{"formula": "HfWO₅", "sg": "Pmc2₁", "xc": "DFT (PBEsol)", "formation energy [eV/atom]": -2.49}
{"formula": "TlSbO2", "sg": "P4mm", "case": "-0.75% biaxial strain in the (001) plane", "xc": "PBEsol+D3(BJ)", "energy relative to the unstrained cell [meV/atom]": 1.147, "mean in-plane stress, positive in tension [GPa]": -1.414}
{"formula": "face-centered cubic Ag", "case": "-3% strain applied along the [110] axis", "xc": "EAM (force field)", "volume [Å³/atom]": 16.9, "observed": "unstrained Ag (Fm-3m): volume = 16.87 Å³/atom (diffraction)"}
{"formula": "Be₂RuPt", "sg": "P4/mmm", "case": "under +3.6% shear between [100] and [001]", "xc": "PET-OMAD-S (machine-learned potential)", "remark": "without LO-TO splitting", "highest zone-center phonon frequency [cm-1]": 517}
{"formula": "As2Te3", "case": "sheet, +1.6% biaxial strain in its plane", "xc": "DFT (PBEsol)", "mean distance to the nearest neighbour [Å]": 2.719, "height between the outermost atoms [Å]": 5.891, "shortest distance from Te to its first shell of neighbours [Å]": 2.635, "longest distance from Te to its first shell of neighbours [Å]": 3.230}
{"formula": "Y6ScGaN8", "sg": "P2/m", "case": "+2.4% biaxial strain in the (001) plane, other dimensions held", "xc": "DFT (PBEsol)", "mean distance to the nearest neighbour [Å]": 2.374, "shortest distance from N to its first shell of neighbours [Å]": 2.289, "longest distance from N to its first shell of neighbours [Å]": 2.484}
{"formula": "ZrTiN2I2", "sg": "Pmm2", "case": "-1.6% uniaxial strain along [100]", "xc": "r2SCAN+rVV10", "computed smallest direct gap [eV]": 0.621}
{"formula": "Sn₂SiGe₃", "sg": "P3m1", "case": "biaxially strained by +1.5% in the (0001) plane", "xc": "r2SCAN meta-GGA", "energy relative to the unstrained cell [meV/atom]": 4.968, "mean in-plane stress, positive in tension [GPa]": 2.131}
{"formula": "NaNdZr₂O₆", "sg": "Fm3̄m", "xc": "DFT (PBE)", "volume [Å³/atom]": 14.2}
{"formula": "TaNbO₅", "sg": "Pm", "xc": "HSE06@PBE", "computed smallest direct gap [eV]": 4.277}
{"formula": "AuCu₂", "sg": "I4/mmm", "xc": "MACE-MPA-0 (machine-learned potential)", "volume [Å³/atom]": 14.1}
{"formula": "ZrSi₂O₆", "sg": "C222", "xc": "PET-OMAD-S (machine-learned potential)", "volume [Å³/atom]": 17.1}